BaCo2Al9 (P6/mmm): theory against experiment

Lattice constant c: calculated: GGA-PBE 3.973 Å | experiment: 3.97 Å (powder XRD); 3.94 Å
Lattice constant a: calculated: GGA-PBE 7.916 Å | experiment: 7.916 Å (powder XRD); 7.91 Å
Resistivity at 300 K: calculated: r²SCAN 14.48 μΩ cm; GGA-PBEsol 15.59 μΩ cm | experiment: 16 μΩ cm (hexagonal BaFe2Al9 type, single crystal, along c, 300 K, four-probe resistance)
Band gap: calculated: r²SCAN 0.00 eV | experiment: 0 eV (hexagonal BaFe2Al9 type, metallic, no gap)
Debye temperature: calculated: r²SCAN 535 K | experiment: 474 K (calorimetric, relaxation calorimetry)